LDA predicts that GeSi5N8 (I-4) (+1.5% biaxial strain in the (100) plane) (remark: doubtful: the k-points may have missed a band edge, or a crossing of bands) has a computed band gap of 3.36 eV.
HSE06@PBE predicts that Ga6P5As (Pmm2, orthorhombic) (+1.6% biaxial strain in (100), no Poisson relaxation) has a computed band gap of 1.72 eV.
GW (G₀W₀@PBE) gives H2CdGeO4 (Pm) a computed band gap of 3.06 eV.
LDA predicts that FeNiSi2 (iron nickel silicide) (Pmn21, orthorhombic) (biaxially strained by -4.5% in the (001) plane) has a computed band gap of 0.18 eV.
LAK predicts that FeTi2Te3Se (Cm) has a computed band gap of 0.00 eV.
PBE gives diamond cubic tin (under an applied pressure of 2 GPa) a computed band gap of 0.00 eV. Experimentally, Sn (α, Fd-3m) at ambient pressure has a band gap of 0.0 eV (300 K).
r2SCAN0 gives MgZn4O5 (magnesium zinc oxide) (C2/m, monoclinic) (biaxially strained by -1.5% in the (001) plane) a computed band gap of 4.44 eV. In experiments on Mg0.2Zn0.8O (wurtzite, P63mc), the band gap is 3.58 eV (film, 300 K, UV-Vis transmittance and reflectance).
PBE gives Zn3SO2 (Cmc21, orthorhombic) a computed band gap of 1.23 eV.
PBEsol predicts that Ga3Al2P3As2 (R3m) (+1.5% shear strain between [0001] and [1-100]) has a computed band gap of 1.08 eV.
HSE06@PBE gives In2GaAlO6 (indium gallium aluminum oxide) (P-6m2, hexagonal) (biaxially strained by -4.5% in the (0001) plane) a computed band gap of 3.54 eV.
HSEsol gives PdPtS2 (Pmm2) a computed band gap of 1.01 eV.
PBE0@PBE gives Zn3SiO5 (P4/nmm, tetragonal) (biaxially strained by +1% in the (001) plane) a computed band gap of 4.12 eV.